compound, space group, case, lab value, method, remark, result
TlAgSe2, #162, -, volume = 28.01 Å³/atom (diffraction), AM05, -, mean atomic volume 28 Å³ per atom
Ba2V2Te2O11, #11, using the r²SCAN-relaxed structure, -, r2SCAN0, -, computed direct band gap 5.59 eV
gadolinium hexaboride, #221, -, volume = 9.93 Å³/atom (diffraction), revPBE+D3, -, mean atomic volume 10 Å³ per atom
titanium nitride, -, -, "bulk modulus = 282 GPa (powder, radial X-ray diffraction in a diamond-anvil cell at 54.7 degrees)", PBE0, -, B_0 316 GPa
Ti2AlN MAX phase, -, -, "bulk modulus = 169 GPa (powder, synchrotron X-ray diffraction in a diamond anvil cell to about 50 GPa)", B3LYP, -, B_0 163 GPa
lithium nitrate, #167, -, "formation enthalpy = -482.3 kJ/mol (trigonal, 298 K)", LDA, -, ΔH_f -1.3 eV atom⁻¹
Zn2PN3, #36, using the r²SCAN-relaxed structure, "band gap = 3.8 eV (powder, 295 K, diffuse reflectance)", LC-ωPBE, -, computed electronic band gap 9.7 eV
D03 triiron silicide, -, -, "shear modulus = 88 GPa (experimental value quoted from Rausch and Kayser), Young's modulus = 228 GPa (experimental value quoted from Rausch and Kayser), C11 = 232 GPa (single crystal, 293 K, ultrasonic), C12 = 156 GPa (single crystal, 293 K, ultrasonic)", rVV10, -, rigidity modulus μ of the isotropic aggregate 99.0 GPa; effective isotropic Young modulus Y 255 GPa; isotropic transverse contraction ratio 0.290; elastic modulus C11 275 GPa; elastic modulus C12 167 GPa; elastic modulus C13 167 GPa
vanadium(III) oxychloride, #59, -, "a = 3.3, b = 3.78, c = 7.91 Å (diffraction, on the paper's own axes)", r2SCAN+rVV10, -, lattice parameter along the a axis 3.292 Å; lattice constant b 3.746 Å; c lattice constant 7.903 Å
spinel zinc gallate, #227, -, -, revTPSS, -, mean atomic volume 11 Å³ per atom
NaSb, P21/c, -, band gap = 0.82 eV, HSEsol, -, computed electronic band gap 0.9 eV
MgCu2, #227, -, volume = 14.42 Å³/atom (diffraction), RPBE, -, mean atomic volume 15 Å³ per atom
monazite-type strontium selenate, -, -, volume = 14.52 Å³/atom (diffraction), MS2, -, mean atomic volume 15 Å³ per atom
RbSc(SeO3)2, #186, -, "volume = 16.57 Å³/atom (298 K, diffraction)", r²SCAN, -, mean atomic volume 17 Å³ per atom
hcp hafnium, -, -, "a = 3.188, c = 5.042 Å (hexagonal, 293 K)", r2SCAN+D4, -, lattice parameter along the a axis 3.194 Å; c lattice constant 5.041 Å
HoIr, Pm-3m, -, -, PBEsol, 4f moments left out, total magnetic moment per atom 0.0 μ_B/atom